| Compound | Symmetry | Case | Theory | Result | observed |
|---|---|---|---|---|---|
| InGa3AlAs5 | P1 | - | DFT-PBE | lattice constant a 4.131 Å; lattice constant b 5.839 Å; lattice constant c 10.93 Å | - |
| ordered Cd0.25Zn0.75S0.75Se0.25 | P3m1, no. 156 | (0001) biaxial strain ε_∥ = +3%, ordered-cell indexing | DFT-PBEsol | lattice constant a 4.026 Å; lattice constant c 12.65 Å | - |
| In2NSb | R3m, no. 160 | - | DFT-PBEsol | lattice constant a 3.873 Å; lattice constant c 21.60 Å; density 6.486 g/cm³; mean distance to the nearest neighbour 2.338 Å; shortest distance between two atoms 2.145 Å | - |
| MoHfSi | Pnma, no. 62 | Al_Si, Al doping level: 25% | DFT-PBEsol | lattice constant a 6.952 Å; lattice constant b 3.455 Å; lattice constant c 8.214 Å; mean distance from the doped site to its 9 nearest neighbours 2.721 Å; change in volume per atom 1.701 % | - |
| ordered SrHf0.5Ti0.5O3 | I4/m, no. 87 | - | DFT-PBEsol | lattice constant a 5.600 Å; lattice constant c 8.042 Å; density 6.552 g/cm³; mean distance to the nearest neighbour 2.098 Å; shortest distance between two atoms 1.959 Å | - |
| ordered Ga0.75Al0.25As0.5Sb0.5 | P3m1, no. 156 | - | DFT-PBE | lattice constant a 4.215 Å; lattice constant c 13.90 Å; density 4.889 g/cm³; mean distance to the nearest neighbour 2.545 Å; shortest distance between two atoms 2.497 Å | - |
| ordered Zr0.2Ti0.8N | R-3m, no. 166 | B_N (site 1 of 3), on 1 of 20 sublattice sites | DFT (r2SCAN) | lattice constant a 3.053 Å; lattice constant c 37.46 Å; mean distance from the doped site to its 6 nearest neighbours 2.148 Å; change in volume per atom 0.847 % | - |
| 413 MAX phase AlTi4N3 | - | - | DFT-PBE | lattice constant a 2.995 Å; lattice constant c 23.46 Å | a = 2.98, c = 23.37 Å (MAX phase) |
| InGaPAs | R3m | Zn substituting for In, 25% Zn | DFT-PBE | lattice constant a 4.094 Å; lattice constant c 20.07 Å; mean distance from the doped site to its 4 nearest neighbours 2.429 Å; change in volume per atom -3.423 % | - |
| VMnCS | P3m1, no. 156 | N_C (next to 6 V), N doping level: 25% | DFT-PBEsol | lattice constant a 2.906 Å; lattice constant c 11.38 Å; mean distance from the doped site to its 6 nearest neighbours 2.101 Å; change in volume per atom -0.171 % | - |
| Ag2La | Imma, no. 74 | Mg_Ag, on 1 of 16 sublattice sites | DFT-PBEsol | lattice constant a 4.798 Å; lattice constant b 7.152 Å; lattice constant c 8.182 Å; mean distance from the doped site to its 10 nearest neighbours 3.148 Å; change in volume per atom 0.607 % | - |
| HfTe2 | - | 2D sheet | DFT (r2SCAN) | lattice constant a 4.016 Å; mean distance to the nearest neighbour 2.890 Å; height between the outermost atoms 3.452 Å; mean distance from Te to its 3 nearest neighbours 2.890 Å | - |
| Y2Sc2InN5 | R3m | Ti substituting for Y (site 2 of 2), 12.5% Ti | DFT-PBE | lattice constant a 3.323 Å; lattice constant c 40.31 Å; mean distance from the doped site to its 6 nearest neighbours 2.229 Å; change in volume per atom -1.889 % | - |
| hcp Cu | P63/mmc | - | DFT-PBEsol | lattice constant a 2.514 Å; lattice constant c 4.150 Å; density 9.292 g/cm³; mean distance to the nearest neighbour 2.514 Å; shortest distance between two atoms 2.514 Å | Cu (phase not stated): density = 8.96 g/cm³ (cubic) |
| ZrGe3Si2N8 | R-3m, no. 166 | - | DFT-PBEsol | lattice constant a 5.857 Å; lattice constant c 14.23 Å | - |
| Al3AsSb2 | Cm, no. 8 | -1% biaxial strain in the (001) plane | DFT-PBE | lattice constant a 7.444 Å; lattice constant b 12.73 Å; lattice constant c 4.249 Å | - |
| Pb3ZrTi2O9 | Cm | F substituting for O (site 3 of 6), 1 in 18 | DFT (LDA) | lattice constant a 9.871 Å; lattice constant b 5.601 Å; lattice constant c 6.923 Å; mean distance from the doped site to its 2 nearest neighbours 2.196 Å; change in volume per atom 0.558 % | - |
| SbTe | P-3m1, no. 164 | Bi_Sb (site 3 of 3), Bi doping level: 4.17% | PBE+D3(BJ) | lattice constant a 4.304 Å; lattice constant c 23.36 Å; mean distance from the doped site to its 3 nearest neighbours 2.999 Å; change in volume per atom 0.484 % | - |
| ordered In0.25Ga0.25Al0.5N | Pm, no. 6 | C_N (next to 3 Al and 1 Ga), C doping level: 12.5% | DFT-PBE | lattice constant a 5.308 Å; lattice constant b 3.272 Å; lattice constant c 5.707 Å; mean distance from the doped site to its 4 nearest neighbours 2.017 Å; change in volume per atom 2.023 % | - |
| MoNbSe4 | P-6m2, no. 187 | Sb_Se (next to 3 Mo), Sb doping level: 6.25% | rev-vdW-DF2 | lattice constant a 3.411 Å; lattice constant c 12.39 Å; mean distance from the doped site to its 3 nearest neighbours 2.745 Å; change in volume per atom -0.719 % | - |
| Ga5Pd | I4/mcm, no. 140 | - | DFT-PBEsol | lattice constant a 6.395 Å; lattice constant c 9.919 Å | a = 6.435, c = 9.987 Å (powder XRD) |
| GaAl2NP2 | P3m1, no. 156 | Ge_Ga, on 1 of 4 sublattice sites | DFT-PBEsol | lattice constant a 3.670 Å; lattice constant c 8.922 Å; mean distance from the doped site to its 4 nearest neighbours 2.206 Å; change in volume per atom 0.928 % | - |
| ordered Sn0.25Ge0.75Te0.25Se0.75 | Pm, no. 6 | - | rVV10 | lattice constant a 4.578 Å; lattice constant b 4.096 Å; lattice constant c 11.59 Å; density 5.359 g/cm³; mean distance to the nearest neighbour 2.666 Å; mean distance from Te to its 3 nearest neighbours 2.824 Å | - |
| 3C-SiC | F-43m | In substituting for Si, 1 in 16 | DFT (r2SCAN) | lattice constant a 4.401 Å; mean distance from the doped site to its 4 nearest neighbours 2.140 Å; change in volume per atom 3.170 % | - |
| ordered Hf0.5Ti0.5N | P3m1, no. 156 | - | DFT-PBEsol | lattice constant a 3.096 Å; lattice constant c 15.01 Å | - |
| Al3CuIrMo3 | P3m1, no. 156 | - | DFT-PBEsol | lattice constant a 4.245 Å; lattice constant c 7.915 Å | - |
| Sn6Zr2AsTe15 | R3m, no. 160 | - | DFT-PBEsol | lattice constant a 7.917 Å; lattice constant c 40.69 Å | - |
| ordered InP0.5As0.5 | R3m, no. 160 | Zn_In (next to 1 As and 3 P), on 1 of 14 sublattice sites | DFT-PBE | lattice constant a 4.257 Å; lattice constant c 20.98 Å; mean distance from the doped site to its 4 nearest neighbours 2.459 Å; change in volume per atom -2.388 % | - |
| Al2InN3 | Cmc2_1, no. 36 | Ge_Al (site 2 of 2), on 1 of 8 sublattice sites | DFT (r2SCAN) | lattice constant a 3.229 Å; lattice constant b 17.35 Å; lattice constant c 5.185 Å; mean distance from the doped site to its 4 nearest neighbours 1.907 Å; change in volume per atom 1.665 % | - |
| Al3Zr | C2/m, no. 12 | Ge_Al (site 2 of 3), on 1 of 24 sublattice sites | DFT (r2SCAN) | lattice constant a 5.645 Å; lattice constant b 5.646 Å; lattice constant c 9.070 Å; mean distance from the doped site to its 12 nearest neighbours 2.941 Å; change in volume per atom -0.171 % | - |
| Al2CuPt2 | P3m1, no. 156 | Co_Pt (next to 5 Al, 3 Cu and 3 Pt), on 1 of 12 sublattice sites | DFT-PBEsol | lattice constant a 4.144 Å; lattice constant c 5.139 Å; mean distance from the doped site to its 11 nearest neighbours 2.546 Å; change in volume per atom -1.453 % | - |
| CuAgTi2 | P4mm, no. 99 | - | DFT-PBEsol | lattice constant a 3.153 Å; lattice constant c 6.069 Å; density 7.353 g/cm³; mean distance to the nearest neighbour 2.658 Å; shortest distance between two atoms 2.606 Å | - |